First-principles data

Task: estimate the vdW-DF3-opt2 result for α-V2O5 (space group Pmmn).
Answer: mean atomic volume 13 Å3/atom
When it is measured, the volume is 12.91 Å³/atom (diffraction).

Q: What does B3LYP give for rocksalt ytterbium monosulfide (space group Fm-3m)?
A: The mean atomic volume is 24 Å3/atom.
Measurements on it find a volume of 22.87 Å³/atom (diffraction).

Q: What does r2SCAN+rVV10 give for Pd2MnSn (space group Fm-3m)?
A: The mean atomic volume is 16 Å3/atom.
Measurements on it find a volume of 16.25 Å³/atom (diffraction).

Q: What does AM05 give for A15 Mo3Al (space group Pm-3n)?
A: The mean atomic volume is 15 Å3/atom.

Task: estimate the AM05 result for CaTaO2N (space group Pmc21).
Answer: mean atomic volume 12 Å3/atom

Task: estimate the MACE-MPA-0 (a learned potential that was trained on PBE), at its own relaxed structure and not DFT's result for YGa (space group Cmcm).
Answer: mean atomic volume 24 Å3/atom
As measured, it has a volume of 23.79 Å³/atom (diffraction).

Q: What does vdW-DF-cx give for zincblende indium(III) antimonide (space group F-43m)?
A: The mean atomic volume is 35 Å3/atom.
Measurements on InSb (F-43m) find a volume of 33.85 Å³/atom (diffraction).

Task: estimate the vdW-DF2 result for orthorhombic La2ZrS5 (space group Pnma).
Answer: mean atomic volume 24 Å3/atom
Experiment gives it a volume of 21.71 Å³/atom (100 K, diffraction).

Task: estimate the BLYP result for tetragonal dinickel boride (space group I4/mcm).
Answer: mean atomic volume 9 Å3/atom
In the lab, Ni2B (I4/mcm) shows a volume of 8.82 Å³/atom (diffraction).

Q: What does DFT-PBEsol give for tetragonal cesium superoxide?
A: The mean atomic volume is 22 Å3/atom.
Experimentally, it has a volume of 24.55 Å³/atom (diffraction).

Task: estimate the rev-vdW-DF2 result for hP12-WB2 (space group P63/mmc).
Answer: mean atomic volume 9 Å3/atom
In the lab, it shows a volume of 8.91 Å³/atom (diffraction).

Q: What does r2SCAN+rVV10 give for chalcopyrite cadmium tin phosphide (space group I-42d)?
A: The mean atomic volume is 25 Å3/atom.

Q: What does DFT-r2SCAN give for orthorhombic Ag2PdO2 (space group Immm)?
A: The mean atomic volume is 14 Å3/atom.
As measured, it has a volume of 13.56 Å³/atom (diffraction).

Q: What does PBE0 give for Tl3CuNb2Se12 (space group P21/c)?
A: The mean atomic volume is 29 Å3/atom.
Experiment gives it a volume of 26.09 Å³/atom (175 K, diffraction).

Task: estimate the HSE06+D3 result for tetragonal ruthenium oxide (space group P42/mnm).
Answer: mean atomic volume 10 Å3/atom
Experimentally, it has a volume of 10.46 Å³/atom (diffraction).

Task: estimate the DFT-PBEsol result for Ti3GeC2 (space group P63/mmc).
Answer: mean atomic volume 12 Å3/atom